Computed values

Sn3P4 (P-43m) was studied in r²SCAN, where its formation energy equals 0.03 eV/atom. intermetallic Nb4Pt (#166) was studied in HSE, where its volume equals 17.1 Å³/atom. Within HSE, intermetallic Ca2Ag3 (#164) (remark: without LO-TO splitting) is found to have a highest zone-center phonon frequency of 182 cm-1. Ga2ZnSTeSe2 (#1) was studied in HSE, where its calculated band gap equals 2.32 eV. Within GGA-PBEsol, NbP (niobium phosphide) (#62) (keeping the WP lattice) is found to have a density of states within about 0.2 eV of the Fermi level of 0.337 states/eV per atom. Within DFT-LDA, BaWO4 (barium tungsten oxide) (#141) is found to have a formation energy of -2.86 eV/atom. Measurements on BaWO4 (I41/a) find a formation enthalpy of -407 kcal/mol (298 K). Au2In2Sb (gold indium antimonide) (#164) (uniaxial strain ∥ [11-20]: -4.5%, transverse dimensions constant) was studied in GGA-PBEsol, where its lowest optical phonon at the zone centre (negative if imaginary) equals 55.70 cm⁻¹. Within GGA-PBEsol, CuNbO3 (copper niobium oxide) (#12) (-1.5% isotropic strain within the (100) plane) (remark: doubtful) is found to have a mean electronic relative permittivity of 6.521 and a long-wavelength refractive index (mean over directions) of 2.554. Hg2SnTeSSe (#4) was studied in HSE, where its calculated smallest direct gap equals 1.962 eV. Within GGA-PBEsol, CsInBiH (P3m1) is found to have a bulk modulus of 20 GPa. Within DFT-LDA, intermetallic CaScCu2Pb2 (#164) ((0001) biaxial strain, ε∥ = +1.5%, ε⊥ = 0) is found to have a density of states within about 0.2 eV of the Fermi level of 0.462 states/eV per atom and a mean in-plane stress, positive in tension of 2.839 GPa. Sn2PtS4Se2 (P3m1) was studied in HSE06+D3(BJ) (remark: doubtful: it includes the strain energy of another functional's geometry), where its formation energy equals -0.51 eV/atom. Within PET-OMat-S (machine-learned potential), Al2MgGeN4 (#121) is found to have a lowest optical phonon at the zone centre (negative if imaginary) of 277.2 cm⁻¹. intermetallic Ta2W (#139) was studied in PET-OMAD-S (machine-learned potential), where its formation energy equals -0.08 eV/atom. Within r²SCAN, tetragonal MoBaO4 is found to have a volume of 16.7 Å³/atom. As measured, it has a volume of 16.67 Å³/atom (298 K, diffraction). Within GGA-PBEsol, Cd4SeTe3 (#65) is found to have a volume of 25.8 Å³/atom. Within PET-MAD-S 1.6 (machine-learned potential), TaRu3Al2 (P4/mmm) is found to have a lowest optical phonon at the zone centre (negative if imaginary) of 100.4 cm⁻¹. Within PBE0, chalcopyrite AlCuSe2 is found to have a volume of 21.9 Å³/atom. Experiment gives AlCuSe2 (I-42d) a volume of 21.54 Å³/atom (diffraction). TlHTe (#2) was studied in HSE06+D3, where its calculated band gap equals 0.95 eV. BaSrF2 (barium strontium fluoride) (#166) (+1.5% isotropic strain within the (0001) plane) was studied in HSE12s (remark: without LO-TO splitting), where its highest zone-center phonon frequency equals 281 cm-1. HfSnSe4 (hafnium tin selenide) (#12) was studied in HSE (remark: doubtful: it includes the strain energy of another functional's geometry), where its formation energy equals -0.90 eV/atom. Within HSE, SrMg2P2 (I4/mmm) is found to have a calculated smallest direct gap of 1.973 eV. GeSi3 (#115) was studied in GGA-PBEsol (remark: doubtful: the gap is so narrow that the bands may be inverted), where its mean electron effective mass equals 0.29 m_e. Within SCAN, TiS (titanium sulfide) (#189) is found to have a density of states within about 0.2 eV of the Fermi level of 0.576 states/eV per atom.